Computed values

| Formula | Symmetry | Case | experimental value | Functional | Result |
|---|---|---|---|---|---|
| hexagonal TaLiTe2 | P63/mmc, #194 | - | - | WC | electron band mass 0.41 m_0 |
| urea (CH4N2O) | P-421m, #113 | under 2 GPa | CH4N2O (P-421m) at ambient pressure: optical gap = 6.18 eV (optical data) | MGGAC | computed minimum direct band gap 6.260 eV |
| AlSb | F-43m | - | volume = 28.86 Å³/atom (diffraction) | DFT-r2SCAN | atomic volume 29.5 Å³ per atom |
| Ag4Fe2Sn2Se7S | Pm | - | - | PBEsol+DMFT | maximum long-time d-shell magnetic moment in the paramagnetic phase 3.320 μB; maximum equal-time d-shell moment 3.394 μB |
| monoclinic C16H24Br4CuN2 | C2, #5 | - | - | N12 | maximum local spin moment 0.378 μB |
| C22H18N2O2S4 | P21/c | at 2 GPa | - | PBEsol+D3(BJ) | computed minimum direct band gap 1.253 eV |
| trigonal MoWNbS6 | P3m1, #156 | +1.5% uniaxial strain parallel to [11-20] | - | HSE06+D3(BJ) | atomic volume 17.1 Å³ per atom |
| rhombohedral AlIn3GaN5 | R3m, #160 | - | - | DFT-r2SCAN | computed minimum direct band gap 0.444 eV |